Calculated properties

We ran DFT-LDA on ordered Sn0.25Si0.25Ge0.5 in P3m1, #156 (+1% biaxial strain in the (0001) plane) and found that its V/N is 24.2 Å³/atom. In experiments on Pb (Fm-3m), the volume is 30.33 Å³/atom (diffraction). When face-centered cubic metallic lead is calculated with EAM (force field), the V/N is 30.3 Å³/atom.